With r²SCAN+rVV10, we obtain for Sn₂Te₃ (C2/m) a density of states N(E) averaged over approximately EF ± 0.4 eV of 0.463 states/eV per atom.
With DFT (r2SCAN), we obtain for a (10-10)-oriented surface of NiAl₆ (R-3) (film thickness 10.5 Å) a work function of 4.18 eV.
With DFT (r2SCAN), we obtain for a (100)-oriented surface of Ga₅As₄Sb (I-4) (film thickness 9.1 Å) an electron affinity χ of 3.68 eV.
Calculations on SrCa₄Bi₂O₂ (Pmm2) with DFT (r2SCAN) yield a mass per unit volume of 5.103 g/cm3, a mean nearest-neighbour distance of 2.586 Å, a lattice parameter along the a axis of 4.797 Å, a b lattice parameter of 4.925 Å, a lattice constant c of 9.613 Å and a Sr–neighbour distance averaged over the 2 closest atoms of 2.494 Å.
Calculations on KAg₃Cl₅F (Amm2) with DFT (PBEsol) yield a density of states N(E) averaged over approximately EF ± 0.4 eV of 0.399 states/eV per atom.
Calculations on a (001)-oriented surface of TiV (P4/nmm) (film thickness 6.4 Å) with MEAM (force field) yield a surface energy γ of 2.88 J/m2.
With r²SCAN+rVV10, we obtain for Hg-site Ag in MgHgTe₂ (Pmn2₁) (site fraction 1/8) a substitution energy of 0.78 eV.
Calculations on Ba₃Se₂Po (P-3m1) with optB88-vdW (remark: doubtful: it includes the strain energy of another functional's geometry) yield an E_f of -2.02 eV atom⁻¹.
With PET-OMat-S (machine-learned potential), we obtain for a (010)-oriented surface of Pb₅STe₄ (C2/m) (film thickness 9.0 Å) a surface energy γ of 0.19 J/m2.
Calculations on In-site Zr in D022 Pd₃In (site fraction 1/8) with hybrid DFT (HSE06) yield a substitution energy of -1.28 eV.
Calculations on BaRhBiO₆ (P312) with SCAN0 (remark: doubtful) yield a calculated largest energy gap near the Fermi level of 2.228 eV.
Calculations on CaMo₆Te₆ (P-6) with AM05 yield a calculated HOMO-LUMO energy gap ΔEHL of 0.000 eV.
With DFT (PBEsol), we obtain for a (001)-oriented surface of CsAu₂F₇ (C2/c) (film thickness 6.3 Å) an ionisation energy of 7.75 eV.
With DFT (r2SCAN), we obtain for a 2D form of CrMnSe₄ (P2/m) (1 ML) (remark: doubtful: it includes the strain energy of another functional's geometry) an E_f of -0.65 eV atom⁻¹.
With rVV10, we obtain for Se-site Cl (site 1 of 5) in TaW₃Se₅Te₃ (P3m1) (site fraction 1/15) a substitution energy of 0.56 eV.
Calculations on a (100)-oriented surface of CaAuCuGe₂ (I-4m2) (film thickness 4.2 Å) with DFT-LDA (remark: doubtful: it includes the strain energy of another functional's geometry) yield a surface energy γ of 1.19 J/m2.
Calculations on the (110) surface of SrNi2In2 (C2/m) (11.4 Å film) with r²SCAN+rVV10 yield a work function of 4.09 eV.
Calculations on Au-site Cu (site 2 of 4) in Pt₂PdAu₉ (P4/mmm) (site fraction 1/18) with hybrid DFT (HSE06) yield a substitution energy of -0.27 eV.
Calculations on Co substituting for Fe (site 4 of 5) in Fe7Pt3Ni2 (P2/m) (1 in 14) with DFT (PBEsol) yield a lattice parameter along the a axis of 5.144 Å, a b lattice parameter of 3.675 Å, a lattice constant c of 8.178 Å, an average distance from the impurity site to the 12 nearest atoms of 2.568 Å and a change in average atomic volume of -0.143 %.
In the lab, LuH3 (P-3c1) shows a = 6.182, c = 6.441 Å (hexagonal (hcp-LuH3), powder, X-ray diffraction refinement). With DFT (r2SCAN), we obtain for hexagonal LuH₃ a lattice parameter along the a axis of 6.100 Å and a lattice constant c of 6.385 Å.
Calculations on a neutral Se vacancy (site 4 of 4) in InGaSe2 (P3m1) (32-atom cell, from the pure elements) with PET-OMat-S+D3(BJ) (machine-learned potential) yield a formation energy E_f of 2.97 eV.
Calculations on a neutral Zn-site vacancy (site 4 of 6) in MgZn₆S₇ (R3m) (42-atom host supercell, chemical potentials taken from the elemental phases) with DFT (PBEsol) (remark: doubtful) yield a formation energy E_f of 4.21 eV.
With MVS, we obtain for Cu-site Si in infinite-layer SrCuO₂ (dopant: Si, 25%) a density of states N(E) averaged over approximately EF ± 0.4 eV of 0.487 states/eV per atom.
With DFT (r2SCAN), we obtain for a (11-20)-oriented surface of Rh₂Co₅ (R-3m) (film thickness 3.8 Å) a density of states N(E) averaged over approximately EF ± 0.2 eV of 0.899 states/eV per atom, a spin polarization near EF of -61.27 % and a largest local magnetic moment (spin contribution) of 2.186 μB.
With DFT (PBEsol), we obtain for Ag₂HgGeSe₃Te (Cm) a K0 of 46 GPa.
Calculations on Hg₃Zn₅FeSe₉ (P3) (far configuration) with r²SCAN+rVV10 (remark: doubtful: the moment doesn't fit the electron count, so bands are partly filled on this k-mesh) yield a net magnetic moment of the simulation cell (spin only) of 8.126 μB and a largest local magnetic moment (spin contribution) of 3.490 μB.
With DFT (PBEsol), we obtain for Hf4C2AsS (P-6m2) (remark: without LO-TO splitting) a maximum zone-center phonon frequency (no LO-TO splitting) of 585 cm^-1.
With DFT (r2SCAN), we obtain for the (11-20) surface of CaCu2S2 (P-3m1) (3.8 Å film) a surface energy γ of 0.61 J/m2.
Calculations on a (100) thin film of CaPd₂Sn (about 8 Å thick, orientation given in the ordered crystal's axes, with aluminum in place of the outermost tin) with DFT (r2SCAN) yield a calculated VBM–CBM gap of 0.00 eV.
Calculations on TiCrIr₆ (P-6m2) with PBEsol+DMFT yield a maximum long-time d-shell magnetic moment in the paramagnetic phase of 0.325 μB and a largest instantaneous d-shell moment m_inst of 2.072 μB.
Calculations on a (111)-oriented surface of Ti₂Rh₆B (Fm-3m) (film thickness 13.5 Å) with DFT (r2SCAN) yield a mean nearest-neighbour distance of 2.165 Å, an extent of the slab's atomic coordinates along the surface normal of 11.28 Å and a minimum distance between any two atoms of 2.003 Å.
Calculations on a (110)-oriented surface of Fe₅Co₃PdNi (P4mm) (film thickness 7.6 Å) with HISS (remark: doubtful) yield a work function of 4.52 eV.